Calculated properties

We ran DFT (PBEsol) on Ru12AlSi3 [P4/mmm] and found that its cell volume per atom is 13.2 Å^3/atom.
When Nb₂In intermetallic [I4/mmm] is calculated with DFT (PBEsol), the cell volume per atom is 18.9 Å^3/atom.
We ran DFT (PBEsol) on Sc₂ZrCo₃ intermetallic [P4/mmm] and found that its cell volume per atom is 15.0 Å^3/atom.
When the manganese selenide Mn₃Se₄ [P6₃/m] (ferromagnetic order) is calculated with DFT (PBEsol), the cell volume per atom is 18.9 Å^3/atom.
We ran HSE06 hybrid DFT on TiW₂ intermetallic [P6₃/mmc] and found that its cell volume per atom is 17.1 Å^3/atom.
When Li₆PO₅I [F4̄3m] is calculated with DFT (PBEsol), the cell volume per atom is 11.4 Å^3/atom.
We ran DFT (PBEsol) on Zr₂MoSiC₄ [P3m1] and found that its cell volume per atom is 13.7 Å^3/atom.
When beta-zinc pyrovanadate (biaxially strained by -4.5% in the (001) plane) is calculated with HSE06 hybrid DFT, the cell volume per atom is 11.9 Å^3/atom. As measured, unstrained Zn2V2O7 (C2/m) has a volume of 12.71 Å³/atom (diffraction).
When infinite-layer SrCuO2 [P4/mmm] is calculated with mBEEF, the cell volume per atom is 13.5 Å^3/atom.
We ran rev-vdW-DF2 on the copper ruthenium iodide CuRuI₆ [C2/m] and found that its cell volume per atom is 31.4 Å^3/atom.
When V₆WFe intermetallic [Amm2] is calculated with PET-OMat-S (machine-learned potential), the cell volume per atom is 13.3 Å^3/atom.
When PbMn₄Se₂Te₃ [I4̄m2] is calculated with DFT (PBEsol), the cell volume per atom is 30.0 Å^3/atom.
We ran r2SCAN meta-GGA on the lanthanum titanium oxide La₄Ti₃O₁₂ [R3̄] (biaxially strained by -1% in the (112̄0) plane) and found that its cell volume per atom is 12.2 Å^3/atom. Measurements on unstrained La4Ti3O12 (R-3) find a volume of 12.33 Å³/atom (diffraction).
When Ir₂Co₅ intermetallic [R3̄m] (biaxially strained by +0.75% in the (0001) plane) is calculated with PET-OMat-S (machine-learned potential), the cell volume per atom is 12.4 Å^3/atom.
When niobium monoarsenide (NbAs) [I4₁md] (uniaxial strain ε = -1.5% along [110]) is calculated with PET-OMat-S (machine-learned potential), the cell volume per atom is 17.7 Å^3/atom. Measurements on unstrained NbAs (I41md) find a volume of 17.39 Å³/atom (diffraction).
When BaCu₂Al intermetallic [R3̄m] is calculated with vdW-DF3-opt2, the cell volume per atom is 22.4 Å^3/atom.
When In₃Ga₂AsSb₄ [R3m] (biaxially strained by +1% in the (0001) plane) is calculated with PET-OMAD-S (machine-learned potential), the cell volume per atom is 31.3 Å^3/atom.
We ran DFT (PBEsol) on Sc₄AsO₄ [I4/m] and found that its cell volume per atom is 13.2 Å^3/atom.
We ran HSE06 hybrid DFT on K₂FeO₂F₄ [C2/m] (remark: doubtful: two programs disagree under PBEsol) and found that its cell volume per atom is 14.5 Å^3/atom.
When C₄H₅NO₃ [P2₁2₁2₁] (1 GPa) is calculated with r2SCAN+D3(BJ), the cell volume per atom is 8.4 Å^3/atom. When C4H5NO3 (P212121) at ambient pressure is measured, the volume is 9.60 Å³/atom (295 K, diffraction).
When Zr3Se [Cmcm] (+1.5% uniaxial strain along [010]) is calculated with MACE-MPA-0 (machine-learned potential), the cell volume per atom is 20.8 Å^3/atom.
We ran DFT (PBEsol) on the scandium zinc gallium oxide ScZnGaO₄ [R3m] and found that its cell volume per atom is 11.3 Å^3/atom.
When the cesium beryllium arsenide CsBe₄As₃ [P4/mmm] is calculated with r2SCAN meta-GGA, the cell volume per atom is 18.9 Å^3/atom.
We ran HSE06 hybrid DFT on the sodium silver thallium fluoride Na₂AgTlF₆ [R3] (7.5 GPa) and found that its cell volume per atom is 13.3 Å^3/atom.
We ran DFT-LDA on Si₆CSn₄Ge [P1] and found that its cell volume per atom is 21.5 Å^3/atom.
We ran r2SCAN meta-GGA on ZnCdHg₄Se₂Te₄ [C2] and found that its cell volume per atom is 30.5 Å^3/atom.
We ran SevenNet-l3i5 (machine-learned potential) on Ca3HfTiO7 [I4mm] and found that its cell volume per atom is 13.3 Å^3/atom.
When the magnesium iridium aluminum silicide Mg₄Ir₈Al₃Si [Pm3̄m] is calculated with DFT (PBEsol), the cell volume per atom is 13.7 Å^3/atom.
When TiCoGa2 [Cmcm] is calculated with vdW-DF2, the cell volume per atom is 15.4 Å^3/atom.
We ran LAK on BaCaAsBr [R3̄m] and found that its cell volume per atom is 35.8 Å^3/atom.
When Nb₁₀W intermetallic [C2/m] is calculated with GFN1-xTB (tight binding), the cell volume per atom is 18.8 Å^3/atom.
We ran SevenNet-0+D3(BJ) (machine-learned potential) on C₄H₁₂CuN₂O₄ [P2₁/c] (1 GPa) and found that its cell volume per atom is 7.9 Å^3/atom. In the lab, C4H12CuN2O4 (P21/c) at ambient pressure shows a volume of 8.71 Å³/atom (295 K, diffraction).